At the HSE level, HgCd3Se3Te [P3m1, #156] (remark: without LO-TO splitting) shows a top optical phonon of 187 cm⁻¹. At the rVV10 level, SnZr2S2Se4 [C2] (on the lattice of SnPt2S2Se4) (remark: without LO-TO splitting) shows a top optical phonon of 294 cm⁻¹. At the optB88-vdW level, SiSe2 [P-3m1, #164] (at the lattice parameters of SiS2) (remark: without LO-TO splitting) shows a top optical phonon of 511 cm⁻¹. In experiments on unstrained SiSe2 (bulk chain structure of edge-sharing tetrahedra, Ibam), the highest zone-centre phonon is 515 cm⁻¹ (Raman). At the GGA-PBEsol level, Ga3AlAsSb3 [Pmm2, #25] ((100) in-plane biaxial strain of -2.4%) (remark: without LO-TO splitting) shows a top optical phonon of 340 cm⁻¹. According to GGA-PBEsol, chalcopyrite ZnGeAs2 (remark: without LO-TO splitting) has a top optical phonon of 270 cm⁻¹. In experiments on it, the highest zone-centre phonon is 276 cm⁻¹ (room-temperature micro-Raman). At the HSE level, Sn4PbTe5 [I4, #79] (remark: without LO-TO splitting) shows a top optical phonon of 105 cm⁻¹. At the PET-OMat-S (machine-learned potential) level, ordered ZnS0.2Se0.8 [I-4, #82] (remark: without LO-TO splitting) shows a top optical phonon of 280 cm⁻¹. At the GGA-PBEsol level, Ca6SeSTe4 [C2/m, #12] (at the lattice parameters of Sr6SeSTe4) (remark: without LO-TO splitting) shows a top optical phonon of 206 cm⁻¹. At the HSE12 level, HfCo2Ga [Fm-3m, #225] (ε_[111] = -3%, uniaxial) (remark: doubtful; without LO-TO splitting) shows a top optical phonon of 237 cm⁻¹. According to r²SCAN+D3(BJ)-ATM, ZnCd2C3N6 [C2/m, #12] ((010) in-plane biaxial strain of -1%) (remark: without LO-TO splitting) has a top optical phonon of 2067 cm⁻¹. According to SevenNet-l3i5 (machine-learned potential), Cu3CdZn2O6 [P3m1, #156] (remark: without LO-TO splitting) has a top optical phonon of 528 cm⁻¹. According to GGA-PBEsol, Cd3HgS2Te2 [R3m, #160] (remark: without LO-TO splitting) has a top optical phonon of 273 cm⁻¹. At the r²SCAN level, Hg4Mg3Se2Te5 [R3m] (remark: without LO-TO splitting) shows a top optical phonon of 292 cm⁻¹. According to MACE-MPA-0 (machine-learned potential), VMo3 [P4/mmm, #123] (remark: without LO-TO splitting) has a top optical phonon of 259 cm⁻¹. At the MACE-MPA-0 (machine-learned potential) level, K2NaAs [F-43m, #216] (remark: without LO-TO splitting) shows a top optical phonon of 153 cm⁻¹. According to GGA-PBEsol, BaLaZn2Si2 [P-3m1, #164] ((0001) in-plane biaxial strain of +2%) (remark: without LO-TO splitting) has a top optical phonon of 283 cm⁻¹.